DFT results

| crystal | symmetry | system | theory | remark | volume [A^3/atom] | experiment |
|---|---|---|---|---|---|---|
| SrCaMgSi7 | #115 | - | r2SCAN | - | 19.9 | - |
| MgCd2HgS4 | #121 | -0.8% uniaxial strain along [100] | vdW-DF3-opt2 | - | 24.7 | - |
| YAuSnS3 | #63 | - | r2SCAN | - | 24.4 | - |
| Al5InP2As4 | #156 | +1% uniaxial strain along [1-100] | PBEsol | - | 23.0 | - |
| Y3Ni3Sn | #63 | - | r2SCAN | - | 20.0 | - |
| Rb2CdPbTe4 | P4/nbm | - | PBEsol | - | 35.2 | - |
| CaAuGa6 | #123 | at 10 GPa | PBEsol | - | 17.4 | - |
| C4H5F3O3 | #2 | at 1.5 GPa | HSE06+D3 | - | 8.9 | C4H5F3O3 (P-1) at ambient pressure: volume = 9.98 Å³/atom (100 K, diffraction) |
| BaScLiTe3 | #11 | - | PBEsol | - | 30.3 | - |
| Os4O5 | #63 | - | HSE06 | - | 12.0 | - |
| Ag2PdO2 | #71 | +1% biaxial strain in the (010) plane | r2SCAN+rVV10 | - | 13.6 | unstrained Ag2PdO2 (Immm): volume = 13.56 Å³/atom (diffraction) |
| barium zirconium selenide (BaZrSe3) | #140 | - | PBEsol | - | 27.4 | - |
| WRh3 | #139 | - | mBEEF | - | 13.8 | WRh3 (P63/mmc): volume = 14.00 Å³/atom (diffraction) |
| NaLi3O4 | #1 | P1 order | PBEsol | doubtful: the cells may differ in a second way, such as a distortion that only some of them made, so their differences needn't come from the stated change | 10.0 | - |
| MgIr2Sn2 | P4/nmm | - | HSE06 | - | 20.2 | - |
| LaRhNiSnSb | #129 | - | PET-OMat-S (machine-learned potential) | - | 20.9 | - |
| Co2Ag2Ir3 | #8 | -0.8% biaxial strain in the (001) plane | SevenNet-0 (machine-learned potential) | doubtful: it relaxed to a cell whose proportions differ from the given one's by over 8% | 14.6 | - |
| La2Rh4PtBi3 | #115 | - | r2SCAN | - | 22.2 | - |
| GaAl4P2As3 | I-4m2 | - | HSE06 | - | 21.8 | - |
| Hf5TiRh8In2 | #10 | - | r2SCAN | - | 16.8 | - |
| Ba3BiAs4 | #71 | +0.75% uniaxial strain along [001] | HISS | - | 33.6 | - |
| In2Ga3As4Sb | I-4m2 | +1% uniaxial strain along [100] | PET-OMAD-S (machine-learned potential) | - | 26.1 | - |
| Ba2Sr2Se3Te | #139 | at 2 GPa | PBEsol | - | 33.0 | - |
| Ag5Al2 | I4/mmm | - | PBEsol | - | 16.1 | - |
| Cu4ZnCdSi2S4Se4 | #1 | - | MACE-MPA-0 (machine-learned potential) | - | 20.8 | - |
| C3Se8 | #2 | - | LDA | - | 21.6 | - |
| Ba2FePtO6 | Fm-3m | - | PBEsol | - | 12.6 | - |
| HfAl2F8 | C2/m | +2% biaxial strain in the (010) plane | r2SCAN | - | 13.6 | - |
| cubic barium titanium oxide | - | - | MACE-MPA-0 (machine-learned potential) | - | 13.1 | volume = 12.86 Å³/atom (diffraction) |
| Ag3Pd5 | #8 | - | EAM (force field) | - | 15.5 | - |
| SrMgAuSi2 | #119 | - | r2SCAN | - | 20.4 | - |
| MnCo2Pb | #225 | +1.5% uniaxial strain along [001] | SevenNet-0 (machine-learned potential) | - | 14.3 | - |